PBEsol predicts that a film with its surfaces parallel to the (100) planes of IrTe2 (about 10 Å thick) has a WF of 4.80 eV.
r²SCAN predicts that a neutral N interstitial defect in Al6Zn (R-3m) (28-atom cell) has a mean density of states in a window of roughly ±0.4 eV centred on EF of 0.331 states/eV per atom.
r²SCAN gives a (001) slab of GeO4Sn (P21/c) (7.7 Å film) an ionization potential (IP) of 7.53 eV.
revTPSS predicts that B8HfNbTaTi (Pmmm) has a mean density of states in a window of roughly ±0.4 eV centred on EF of 0.247 states/eV per atom.
PBE predicts that 2H-WTe2 (P63/mmc) (under +2.4% of biaxial strain in the (0001) plane) has a calculated width of the largest electronic gap close to EF of 0.673 eV and a calculated energy gap between occupied and unoccupied states of 0.673 eV. Experiment gives WTe2 (1T' monolayer, Pmn21) a band gap of 0.06 eV (monolayer, film, doped, ARPES).
PBE gives the (100) surface of PtPdGeSi (Pmn21) (5.4 Å film) a mean nearest-neighbour (NN) spacing of 2.428 angstrom, a slab thickness d between the centres of the outermost atoms of 3.579 angstrom and a minimum distance between any two atoms of 2.377 angstrom.
PBEsol predicts that the (100) surface of CaN2 (I4/mmm) (3.6 Å film) has a WF of 2.87 eV.
PBEsol gives As3Sn4 (R-3m) a lattice parameter along the a axis of 4.082 angstrom, a cell parameter along the c axis of 35.84 angstrom, a ρ_calc of 6.737 g/cm³, a mean nearest-neighbour (NN) spacing of 2.800 angstrom and a minimum distance between any two atoms of 2.761 angstrom. In experiments on it, a = 4.09, c = 36.06 Å (laitakarite type).